DFT results

crystal & measured & theory & formation enthalpy [eV atom⁻¹] \\
\hline
orthorhombic FeGdO3 & formation enthalpy -1360 kJ/mol, or -2.82 eV/atom (298.15 K, solid-state electrochemical cells and DSC) & LDA & -2.69 \\